Simulation summary

1. L12 Cu$_3$Al: DFT (r2SCAN) ΔE$_f$ -0.19 eV/atom [experiment: Cu3Al (phase not stated): formation enthalpy -16.8 kcal/mol (298 K)]
2. tetragonal Ba$_2$OTe (space group No. 129): hybrid DFT (HSE06) calculated direct gap E$_g$^dir 2.65 eV, calculated SOC-corrected band gap 2.40 eV [experiment: optical gap 3.0 eV (approximate value), band gap 2.93 eV (single crystal, optical absorption edge)]